DFT results

Pd₃Hg₃Pb₄ [Im3̄m] by r²SCAN => atomic volume 23.5 A^3/atom
SiO₂ (silicon(IV) oxide) [Immm] by r²SCAN => atomic volume 22.3 A^3/atom [measured: SiO2 (P3221): volume 12.55 Å³/atom (diffraction)]
GaTeI [Pnnm] by r2SCANh => ΔEf -0.55 eV per atom
Cs₃(SeO₄)F [P4̄3m] by HSE => calculated minimum direct band gap 6.03 eV
Na3Pd6Tl2 [Pmm2] by r²SCAN => calculated density 7.19 g/cm3, E_compound − E_competing phases 105 meV/atom, Fermi-level density of states 0.32 per eV per atom
Cs4TiTe4 [P42/nmc] by GGA-PBE => calculated density 3.89 g/cm3, E_compound − E_competing phases -54 meV/atom, cohesive energy per atom 3.02 eV per atom
UZrC₂ [R3̄m] by r²SCAN (remark: the crystal is unstable) => energy released on reaction with ice 3.66 eV per molecule
BaTa₂O₆ (barium metatantalate) [P3̄1m] by r²SCAN => ΔEf -3.27 eV per atom
LuTaO₄ (lutetium orthotantalate) [Pnc2] by HSE => calculated minimum direct band gap 5.45 eV, calculated density 9.28 g/cm3, E_compound − E_competing phases 37 meV/atom [measured: LuTaO4 (phase not stated): density 9.75 g/cm³]
Ni₅MnO₆ [P3̄m1] by r2SCAN+U fit to orders, Monte Carlo => Néel point from a spin-model fit to magnetic orders 313 K
ThCr2Si2-type NpCo₂Si₂ by r²SCAN => net magnetization 0.00 μ_B/atom
Fe₄O₅ [Cmcm], element: Fe by PBEsol+U+V (U and V by linear response) => maximum atomic moment m_max within PBEsol+U+V 3.86 Bohr magnetons
MgCo₆Si₆ [P6/mmm] by r²SCAN => calculated density 6.01 g/cm3, E_compound − E_competing phases 108 meV/atom, cohesive energy per atom 4.80 eV per atom, Fermi-level density of states 0.32 per eV per atom
β-mercury diiodide by rev-vdW-DF2 => atomic volume 39.5 A^3/atom [measured: volume 40.75 Å³/atom (diffraction)]
KAlSCl2 [Ima2] by r²SCAN => ΔEf -1.78 eV per atom
Li₂(BF₄)F [I4₁/amd] by r²SCAN => compression modulus 53 GPa
BaBe(OH)₄ [I4₁/a] by HSE => calculated minimum direct band gap 6.73 eV
Sr₃SiO₅ (strontium oxyorthosilicate) [I4/mcm] by DD-r2SCANH with spin-orbit coupling => calculated band gap 7.20 eV
Ti₃Fe₁₇ [I4/mcm] by r²SCAN => calculated density 6.90 g/cm3, E_compound − E_competing phases 305 meV/atom, cohesive energy per atom 4.46 eV per atom, Fermi-level density of states 0.56 per eV per atom
TiNiAs [P4/nmm] by r²SCAN => ΔEf -0.79 eV per atom
Li₁₆CaMg₁₂ [I4̄3m] by r²SCAN => net magnetization 0.00 μ_B/atom
LiMnO₂ (lithium manganese dioxide) [P2₁/c] by HSE => calculated band gap 3.15 eV
MnTcI₂Br₄ [C2] by r2SCAN+U => ΔEf -0.74 eV per atom
Sr₉ZnO₁₀ [C2/m], without spin polarization by r2SCAN+U => calculated band gap 3.10 eV